* Br4 Cu2 Zn1 [P$\bar{4}$2m]: GGA-PBEsol unit-cell parameter a 5.607 angstrom, c 5.452 angstrom, density ρ 4.961 g cm⁻³, mean distance to the closest neighbouring atom 2.425 angstrom, average distance from Cu to its 4 nearest neighbors 2.428 angstrom
* Al1 Cu4 Ti3 [Pmm2], Pd$_{\mathrm{Cu}}$ (site 3 of 3), substituted fraction x = 1/16: r2SCAN meta-GGA unit-cell parameter a 3.035 angstrom, unit-cell edge length b 6.211 angstrom, c 5.910 angstrom, mean dopant–neighbour distance over the 14 closest atoms 2.804 angstrom, per-atom volume change ΔV/V$_{0}$ 0.780 %
* In1 O6 Sc3 [Cm]: r2SCAN meta-GGA unit-cell parameter a 11.94 angstrom, unit-cell edge length b 3.192 angstrom, c 6.813 angstrom, interaxial angle β in the conventional cell 106.8 degrees
* Sc2 Si1 Zn3 [Fmmm]: r2SCAN meta-GGA unit-cell parameter a 6.511 angstrom, unit-cell edge length b 8.449 angstrom, c 14.61 angstrom, density ρ 5.192 g cm⁻³, mean distance to the closest neighbouring atom 2.593 angstrom, average distance from Si to its 3 nearest neighbors 2.428 angstrom
* Ga1 Rh1 Sr2 [R3m]: r2SCAN meta-GGA unit-cell parameter a 4.293 angstrom, c 24.78 angstrom, density ρ 4.381 g cm⁻³, mean distance to the closest neighbouring atom 2.869 angstrom, min. internuclear distance 2.479 angstrom
* La3 S8 Y5 [R$\bar{3}$m], Te$_{\mathrm{S}}$ (next to 2 La and 4 Y), substituted fraction x = 1/16: r2SCAN meta-GGA unit-cell parameter a 8.036 angstrom, c 19.95 angstrom, mean dopant–neighbour distance over the 6 closest atoms 3.070 angstrom, per-atom volume change ΔV/V$_{0}$ 2.408 %
* At1 Cs1 Mn1 O6 [P312]: r2SCAN meta-GGA unit-cell parameter a 5.185 angstrom, c 6.841 angstrom
* chalcopyrite zinc germanium diarsenide, Cr$_{\mathrm{Ge}}$, substituted fraction x = 1/8: r2SCAN meta-GGA unit-cell parameter a 5.672 angstrom, c 11.17 angstrom, mean dopant–neighbour distance over the 4 closest atoms 2.404 angstrom, per-atom volume change ΔV/V$_{0}$ -0.306 %
* At1 H4 N1 [P$\bar{4}$3m], As$_{\mathrm{N}}$, substituted fraction x = 1/8: r2SCAN meta-GGA unit-cell parameter a 4.494 angstrom, mean dopant–neighbour distance over the 4 closest atoms 1.505 angstrom, per-atom volume change ΔV/V$_{0}$ 3.905 %
* NbIr3 [Pm-3m], Co substituting for Ir, 16.7% Co: r2SCAN meta-GGA unit-cell parameter a 3.863 angstrom, mean dopant–neighbour distance over the 12 closest atoms 2.731 angstrom, per-atom volume change ΔV/V$_{0}$ -2.793 %
* trilithium tantalate (Li$_{3}$TaO$_{4}$) [P2/c], P$_{\mathrm{O}}$ (5-fold site), substituted fraction x = 1/16: GGA-PBEsol unit-cell parameter a 5.296 angstrom, unit-cell edge length b 6.094 angstrom, c 5.237 angstrom, mean dopant–neighbour distance over the 5 closest atoms 2.416 angstrom, per-atom volume change ΔV/V$_{0}$ 6.507 %
* ordered LiBaP$_{0.5}$Sb$_{0.5}$ [P$\bar{6}$m2]: HSE06 hybrid DFT unit-cell parameter a 4.705 angstrom, c 8.929 angstrom, density ρ 4.281 g cm⁻³, mean distance to the closest neighbouring atom 2.958 angstrom, min. internuclear distance 2.716 angstrom
* La4 O9 Y2 [Cm]: HSE06 hybrid DFT unit-cell parameter a 19.87 angstrom, unit-cell edge length b 3.851 angstrom, c 6.042 angstrom
* Cr1 S5 Se1 Ta2 [Cm]: r2SCAN+D3(BJ) unit-cell parameter a 5.726 angstrom, unit-cell edge length b 9.883 angstrom, c 6.442 angstrom
* niobium gallium carbide MAX phase [P6$_{3}$/mmc], Au$_{\mathrm{Nb}}$, substituted fraction x = 1/16: r2SCAN meta-GGA unit-cell parameter a 3.130 angstrom, c 13.73 angstrom, mean dopant–neighbour distance over the 3 closest atoms 2.526 angstrom, per-atom volume change ΔV/V$_{0}$ 0.739 %
* tellurium(IV) oxide (TeO$_{2}$) [P2$_{1}$2$_{1}$2$_{1}$]: r2SCAN meta-GGA unit-cell parameter a 4.407 angstrom, unit-cell edge length b 4.870 angstrom, c 8.763 angstrom; vs measured: a = 4.343 Å (single crystal, 296 K, single-crystal X-ray diffraction, on the paper's own axes)
* In2GaAs3 [R3], Hf substituting for In (site 2 of 2), 1 in 8: r2SCAN meta-GGA unit-cell parameter a 7.319 angstrom, c 20.67 angstrom, mean dopant–neighbour distance over the 4 closest atoms 2.600 angstrom, per-atom volume change ΔV/V$_{0}$ 0.534 %
* MgH2OCl2 [Pnma]: r2SCAN meta-GGA unit-cell parameter a 8.849 angstrom, unit-cell edge length b 3.628 angstrom, c 11.32 angstrom; vs measured: a = 8.899, b = 3.634, c = 11.398 Å (powder, on the paper's own axes)
* η2-AlCu: r2SCAN meta-GGA unit-cell parameter a 11.98 angstrom, unit-cell edge length b 4.062 angstrom, c 6.853 angstrom, interaxial angle β in the conventional cell 124.9 degrees
* Co1 Se2 Zr6 [P31m]: GGA-PBEsol unit-cell parameter a 7.418 angstrom, c 3.533 angstrom
* Ag1 Cd2 Ga1 Te4 [I$\bar{4}$2m], Ge$_{\mathrm{Ga}}$, substituted fraction x = 1/4: r2SCAN meta-GGA unit-cell parameter a 6.482 angstrom, c 12.65 angstrom, mean dopant–neighbour distance over the 4 closest atoms 2.746 angstrom, per-atom volume change ΔV/V$_{0}$ 0.857 %
* Hf2 Mo1 Pt1 [P4/mmm], substitutional vanadium on the hafnium site, substituted fraction x = 1/16: r2SCAN meta-GGA unit-cell parameter a 3.322 angstrom, c 6.456 angstrom, mean dopant–neighbour distance over the 14 closest atoms 3.003 angstrom, per-atom volume change ΔV/V$_{0}$ -1.141 %
* Al4 C6 Hf2 Zr1 [R3m], Si$_{\mathrm{C}}$ (site 2 of 6), substituted fraction x = 1/24: r2SCAN meta-GGA unit-cell parameter a 3.332 angstrom, c 50.03 angstrom, mean dopant–neighbour distance over the 5 closest atoms 2.364 angstrom, per-atom volume change ΔV/V$_{0}$ 2.839 %
* cubic strontium titanium trioxide [Pm$\bar{3}$m], Si$_{\mathrm{Ti}}$, substituted fraction x = 1/8: r2SCAN meta-GGA unit-cell parameter a 3.877 angstrom, mean dopant–neighbour distance over the 6 closest atoms 1.842 angstrom, per-atom volume change ΔV/V$_{0}$ -2.273 %